- rhombohedral NaCl$_3$ in #166, ε = +1% along [1-100], all other strain components zero: vdW-DF-cx calculated smallest direct gap 2.123 eV
- monoclinic TiSeS$_4$ in #10, -3.6% (100) biaxial strain, out-of-plane dimension fixed: HSE06+D3 calculated smallest direct gap 1.157 eV, median photon energy hν for optical transitions 3.580 eV, strain energy 33.81 meV/atom, ⟨σ$_∥$⟩ (tension positive) -7.506 GPa
- pyrite-type ZnO$_2$, ε = +3% along [110], all other strain components zero: DD-PBE0 calculated smallest direct gap 4.960 eV, median photon energy hν for optical transitions 12.29 eV
- trigonal Hf$_4$SnS$_3$Se$_7$ in #156, uniaxially strained by +0.8% along [1-100]: PBE0 calculated smallest direct gap 2.643 eV
- VS2H in R3m: GW (G₀W₀@HSE06) calculated smallest direct gap 3.102 eV
- hexagonal LaFCl$_2$ in #194, ε$_{biax}$ = +0.8% in the (0001) plane: DFT-LDA calculated smallest direct gap 4.128 eV
- triclinic C$_{32}$H$_{34}$N$_2$O$_2$S$_2$ in #2: r2SCAN+D3(BJ) calculated smallest direct gap 1.046 eV
- cubic ZnGa$_2$Se$_4$ in #227: hybrid DFT (HSE06) calculated smallest direct gap 1.541 eV, directional harmonic mean hole mass ⟨1/m$_h$*⟩⁻¹ 0.546 mₑ [experimental value: ZnGa2Se4 (defective stannite, I-42m): band gap 2.32 eV (single crystal, 298 K, optical absorption)]